## Ca2 P2 Sr1 (P-3m1)
LDA results
remark: doubtful: it includes the strain energy of another functional's geometry
formation energy: -1.18 eV/atom

## Cd1 Hg1 Mg1 Se3 (Cm)
PET-MAD-S 1.6+D3(BJ) (machine-learned potential) results
formation energy: -0.81 eV/atom

## Al1 Mo2 Rh1 Ru4 (R-3m)
MACE-MPA-0 (machine-learned potential) results
formation energy: -0.12 eV/atom

## Sn1 V1 (R-3m)
LDA results
formation energy: 0.28 eV/atom

## Al4 Nb1 Zr1 (F-43m)
PET-MAD-S 1.6 (machine-learned potential) results
formation energy: -0.50 eV/atom

## Ag5 Zr1 (Cmmm)
AM05 results
remark: doubtful: it includes the strain energy of another functional's geometry
formation energy: 0.05 eV/atom

## Ba1 Li1 Sb1 (P4/nmm)
r2SCAN+D3(BJ) results
remark: doubtful: it includes the strain energy of another functional's geometry
formation energy: -1.15 eV/atom

## Mn4 S3 Se1 (Cm)
r2SCAN results
remark: not the ground state
formation energy: -1.01 eV/atom

## Hf1 N2 Zr1 (P-6m2)
LDA results
formation energy: -2.19 eV/atom

## Al1 Hf1 N1 Sc2 (P4/mmm)
LDA results
formation energy: -1.20 eV/atom

## Co1 Mn1 Rh1 Ta1 (I-4m2)
PBEsol results
formation energy: -0.23 eV/atom

## indium phosphate (Cmmm)
HSE06 results
formation energy: -1.59 eV/atom

## Dy2AsO2 (I4/mmm)
SevenNet-l3i5 (machine-learned potential) results
formation energy: -2.72 eV/atom

## NaRhTe2 (P-3m1)
LDA results
remark: doubtful: it includes the strain energy of another functional's geometry
formation energy: -0.57 eV/atom

## Al1 Co1 Cu1 (I4mm)
HSE06 results
remark: doubtful: it includes the strain energy of another functional's geometry
formation energy: -0.02 eV/atom

## As4 Ba2 Mg2 Sr1 (C2/m)
PBEsol results
formation energy: -1.01 eV/atom

## Cu3Au-type Pt3Sn
optB88-vdW results
formation energy: -0.35 eV/atom
experiment: formation enthalpy = -200 kJ/mol (give or take 0.022, at 298 K, by direct calorimetry)

## Sb3 Sc1 Se2 Te4 (Pm)
HSE06+D3(BJ) results
formation energy: -0.56 eV/atom

## K2 Ni2 S4 Sr1 (C2/m)
HSE06 results
remark: doubtful: it includes the strain energy of another functional's geometry
formation energy: -1.13 eV/atom

## α-W2C (P-3m1)
SG4 results
formation energy: -0.02 eV/atom
experiment: formation enthalpy = -26.4 kJ/mol, or -0.0912 eV/atom (298 K)

## Cu2 Ta1 (Fmmm)
TM results
remark: doubtful: the cell isn't fully relaxed
formation energy: 0.12 eV/atom

## Ca2 Rh3 Sb1 (R-3m)
r2SCAN results
formation energy: -0.69 eV/atom

## CuGe2P3 (Imm2)
r2SCAN results
formation energy: -0.14 eV/atom

## PtRh2Zn (Cmmm)
r2SCAN+SOC results
formation energy: -0.22 eV/atom